Simulation summary

| crystal | symmetry | system | functional | calculated minimum vertical band gap [eV] | measured |
|---|---|---|---|---|---|
| ordered Mg₀.₈Zn₀.₂O (010) | Immm | t_film = 4.2 Å | DFT-PBEsol | 2.656 | - |
| In2Ga2AlAs5 | Cm | (010) surface, 8.2 Å film | SCAN | 1.349 | - |
| CuPt-ordered In₀.₅Al₀.₅P (112̄0) | - | t_film = 6.1 Å | HSE06@PBE | 1.306 | In0.5Al0.5P (alloy, F-43m): smallest direct gap 2.61 eV (film, 6e+17 carriers per cm³, p-type cladding layer in laser structure, photoreflectance) |
| brucite (H₂MgO₂) | - | - | vdW-DF-cx | 4.609 | - |
| Sr₂TiSnO₆ (100) | I4/m | t_film = 11.3 Å | DFT-PBEsol | 2.589 | - |
| Bi₂InSbS₂Te₄ | Pm | two-dimensional structure, layer count 2 | HSE06@PBE | 1.051 | - |
| CdZnTe2 | P3m1 | (11-20) surface, 8.8 Å film | HSE06@PBE | 2.495 | - |
| Ga₃PAs₂ (101̄0) | P6₃mc | t_film = 3.4 Å | r2SCAN+D3(BJ) | 2.197 | - |
| zinc-blende aluminum phosphide (110) | F4̄3m | t_film = 7.7 Å | HSE06@PBE | 2.552 | bulk AlP (zincblende, F-43m): smallest direct gap 3.63 eV (4 K, optical) |
| osmium diselenide | Pnnm | - | HSE06@PBE | 1.121 | - |
| ordered WS₁.₅Te₀.₅ | Pmn2₁ | two-dimensional structure, 1 layer thick | HSE06@PBE | 2.141 | - |
| wurtzite boron phosphide (112̄0) | P6₃mc | t_film = 11.2 Å | DFT-PBEsol | 1.542 | BP (F-43m): smallest direct gap 4.25 eV (film, photo- and electroreflectance) |
| HgZn₂SeTe₂ (100) | Imm2 | t_film = 4.3 Å | HSE06@PBE | 2.388 | - |
| K2PdO2 | Immm | - | HSE06@PBE | 3.315 | - |
| Sn2GeSeTe2 | P3m1 | (11-20) surface, 8.5 Å film | HSE06@PBE | 1.279 | - |
| WMoS₂Te₂ | Cm | two-dimensional structure, layer count 2 | HSE06@PBE | 0.861 | - |
| ordered Ge₀.₅Si₀.₅O₂ | P2₁/c | - | DFT-PBE | 2.723 | - |
| GeBiSbTe₄ | R3m | two-dimensional structure, 1 layer thick | vdW-DF-cx | 0.598 | bulk GeBiSbTe4 (trigonal, R-3m): band gap 0.2 eV |
| gallium phosphide (110) | - | t_film = 5.8 Å | PBE+D4 | 0.851 | bulk GaP (zincblende, F-43m): smallest direct gap 2.78 eV (300 K, at zone centre) |
| germanium (111) | - | slab thickness 16.3 Å, H-passivated | PBE+D3 | 0.188 | - |
| ordered Cd₀.₅Zn₀.₅O | - | (112̄0)-cut slab, approximately 8 Å thick, indexed in the ordered unit cell, with Hg on the outermost Cd sites | DFT (LDA) | 1.035 | - |
| Ge₂Sb₂Se₅ | P3̄m1 | - | HSE06@PBE | 0.453 | - |
| barium sulfide | - | (110)-cut slab, thickness ≈ 11 Å, Ca substituted for the outermost Ba | HSE06@PBE | 2.553 | - |
| gallium(II) sulfide | R3̄m | two-dimensional structure, layer count 2 | HSE06@PBE | 2.974 | GaS (3-layer polytype, R-3m): band gap 2.55 eV (film, room-temperature photoluminescence) |
| Al₅GaN₆ | P31m | - | HSE06@PBE | 5.119 | - |
| ordered GaP₀.₅As₀.₅ | P3m1 | - | PBE+D3(BJ) | 0.854 | GaP0.5As0.5 (alloy, F-43m): smallest direct gap 2.04 eV (polycrystal, 1e+17 carriers per cm³, 300 K, electroreflectance) |
| BiSbBr₆ | R3 | two-dimensional structure, layer count 3 | r2SCAN+rVV10 | 2.700 | - |
| ordered GaSe₀.₅S₀.₅ | R3m | - | rev-vdW-DF2 | 0.847 | - |
| zinc telluride (110) | - | t_film = 13.1 Å | HSE06@PBE | 2.443 | bulk ZnTe (F-43m): band gap 2.26 eV (bulk) |
| ordered PbSe₀.₆Te₀.₄ (100) | C2/m | t_film = 12.9 Å | GLLB-SC | 1.557 | - |
| ordered Hg₀.₅Cd₀.₅Se | - | (112̄0)-cut slab, thickness ≈ 9 Å, Te substituted for the outermost Se | DFT-PBE | 1.200 | - |
| tetragonal yttrium oxyfluoride (100) | P4/nmm | t_film = 9.5 Å | DFT (LDA) | 4.222 | bulk YOF (R-3m): band gap 7.2 eV (powder) |